Crystal; Symmetry; Case; Method; Remark; Computed E_gap [eV]; expt.
SiSSe; P21/c; +1% uniaxial strain along [001]; HSE06+D3; -; 3.86; -
NiAs-type AuSn; -; -; HISS+SOC; -; 0.00; band gap 0 eV (B8_1, a metal, no gap)
monoclinic Ta2Mo9; C2/m, no. 12; +2.25% shear strain between [001] and [010]; vdW-DF3-opt2; -; 0.00; -
rhombohedral sulfur; -; at 1 GPa; evGW0@r2SCAN; -; 3.89; S (native sulfur, Fddd) at ambient pressure: band gap 2.6 eV (approximate)
D03 Mn3Ga; -; +2% biaxial strain in the (111) plane; LDA; -; 0.00; unstrained Mn3Ga (tetragonal DO22, I4/mmm): band gap 0 eV (a metal, no gap)
antiperovskite Na3SeH; -; -; HSE06; -; 3.86; -
Sc3Ni2Ag; P4/mmm; +2.4% biaxial strain in the (100) plane; LAK; -; 0.00; -
monoclinic InGaAl3Sb5; Cm, no. 8; -0.8% biaxial strain in the (001) plane; r2SCANh; -; 1.50; -
trigonal Pt2NiCuAl6; P3m1, no. 156; on the lattice of Pt2NiAgAl6; HSE06; -; 0.00; -
tetragonal Mo3Pd2; I4/mmm, no. 139; -; HSE06; -; 0.00; -
ZrNiGe2; P4/nmm; -; MS-B86bl; -; 0.00; -
TlSnBi; R3m; -; PBEsol; -; 0.00; -
tetragonal LuPt2Al2; P4/nmm, no. 129; -1% uniaxial strain along [110]; r2SCAN; -; 0.00; -
β-BBO; -; -1% uniaxial strain along [0001]; M11; -; 11.74; unstrained BaB2O4 (R3c): optical gap 6.43 eV
monoclinic MnFe8Pt3; P2/m, no. 10; -; HISS; "not the ground state; doubtful: the cell isn't fully relaxed"; 0.00; -
YZn2Sn2; P4/nmm; -; HSEsol; -; 0.00; -
triclinic C6H12AgN2O8; P-1, no. 2; +1.2% biaxial strain in the (001) plane; HSE06+D3(BJ); -; 0.00; -
tetragonal Rh8Ge; I4/mmm, no. 139; -3% biaxial strain in the (110) plane; HSE06; -; 0.00; -
tetragonal Ag2UF8; I4/mmm, no. 139; -; PBEsol; -; 0.95; -
triclinic C20H10N4S2; P-1, no. 2; at 1 GPa; LDA; -; 0.52; -
triclinic Hf2Nb7C6; P1, no. 1; -; HSE06; -; 0.00; -
tetragonal titanium monosulfide; I4_1md, no. 109; -; M11-L; -; 0.00; -
monoclinic copper indium telluride; Pm, no. 6; -; TASK; -; 0.59; CuInTe2 (I-42d): band gap 1.06 eV
Pt2Se3; R-3m; -3% biaxial strain in the (0001) plane, other dimensions held; BEEF-vdW; -; 0.00; -